Simulation summary

SiO2 (Ima2) by Tersoff (force field) => volume 18.8 Å³/atom; vs expt.: SiO2 (P3221): volume = 12.56 Å³/atom (298 K, diffraction)
MoWS2Te2 (No. 187), biaxially strained by -1.6% in the (0001) plane by rVV10 => volume 21.7 Å³/atom